Crystal, Symmetry, Theory, C33 [GPa], C44 [GPa], C66 [GPa], experiment
tetragonal InSe2Tl, -, r2SCAN, 80.3, 11.7, 11.1, "C33 = 83.54 GPa (single crystal, ultrasonic pulse-echo overlap), C44 = 11.88 GPa (single crystal, ultrasonic pulse-echo overlap), C66 = 11.24 GPa (single crystal, ultrasonic pulse-echo overlap)"
rock-salt AgCl, -, optB88-vdW, 68.7, 5.4, 5.4, C44 = 6.24 GPa (single crystal)
orthorhombic C2Cr3, -, OFR2, 548, 232, 242, -
rhombohedral Bi2Se3, R-3m, PBEsol, 30.5, 20.2, 29.7, -
zinc-blende TeZn, -, r²SCAN+D4, 73.2, 34.2, 34.2, "C44 = 31.3 GPa (B3, single crystal, 295 K)"
Be2SiO4, R-3, rev-vdW-DF2, 379, 84.1, 88.4, "C33 = 391 GPa (phenacite, single crystal, 298 K), C44 = 91.4 GPa (phenacite, single crystal, 298 K)"
LaRu4Sb12, Im-3, revPBE+D3, 219, 41.3, 41.3, -
hcp Tc, P63/mmc, HSEsol, 652, 103, 146, -
CoP3 skutterudite, -, r2SCAN, 344, 125, 125, -
Mn2O4Si, Pnma, LAK, 255, 50.6, 42.3, -
rock-salt EuSe, -, rev-vdW-DF2, 132, 22.6, 22.6, "C44 = 22.8 GPa (NaCl type, single crystal)"
skutterudite RhSb3, -, PBEsol, 194, 48.8, 48.8, -